Simulation summary

SbVSe4 [P-6m2], +0.5% axial strain in the [11-20] direction by PBE+D3(BJ) => calculated band gap 0.00 eV
TaWMo2P4 [P-6m2] by PBE => calculated band gap 0.00 eV
Cd7Si [P4/mmm] by r2SCAN => calculated band gap 0.00 eV
CdSiO3 [Cm] by r2SCAN => calculated band gap 0.27 eV [observed: CdSiO3 (P21/c): band gap 5.1 eV (powder, 10 K, synchrotron UV-VUV luminescence excitation edge)]